Calculated properties

Calculations on HfZrGe$_2$ [P4/mmm] with LDA yield a Debye temperature from elastic constants of 304.5 K.
Calculations on MgInAlO4 [R3m] with vdW-DF-cx yield a ΔH$_f$ of -2.55 eV atom⁻¹.
With r2SCAN, we obtain for CdAlInSeTe$_3$ [P1] an electron band mass of 0.18 m₀.
With r2SCAN, we obtain for ZnWO4 [P2/c] (-1.2% uniaxial strain along [001]) an atomic volume of 10.9 A^3/atom. In experiments on unstrained ZnWO4 (P2/c), the volume is 11.07 Å³/atom (293 K, diffraction).